Computed values

TiNi0.25Cu0.75Si (Pnma), random alloy; r2SCAN meta-GGA; cell volume per atom: 13 Å³/atom
HfCuGe2 (P4/nmm, tetragonal); r2SCAN meta-GGA; cell volume per atom: 16 Å³/atom
CaV0.25Mo0.75O3 (Pnma, orthorhombic), statistically disordered mixed crystal; r2SCAN+U; cell volume per atom: 12 Å³/atom
Hg0.636Pb0.364Te (Cm, monoclinic), statistically disordered mixed crystal; r2SCAN+rVV10 (remark: The cell didn't keep the structure that is given, since its atoms moved up to 2.8 Å from their sites and it was strained by 33%, so its values are those of a distorted form; The semilocal gap was 0.11 eV narrower at other k-points than at the end members' valleys, so the gap is too wide by about that); cell volume per atom: 34 Å³/atom
Ga0.867Mn0.133Sb (F-43m, cubic), statistically disordered mixed crystal; r2SCAN+rVV10; cell volume per atom: 29 Å³/atom
2H-WSe2; r2SCAN+rVV10; cell volume per atom: 21 Å³/atom [expt.: volume = 20.26 Å³/atom (diffraction)]
Cu2CdSiSe2.5S1.5 (Pmn2_1, orthorhombic), statistically disordered mixed crystal; r2SCAN meta-GGA; cell volume per atom: 21 Å³/atom
Hf6N5 (C2/m, monoclinic); r2SCAN meta-GGA; cell volume per atom: 13 Å³/atom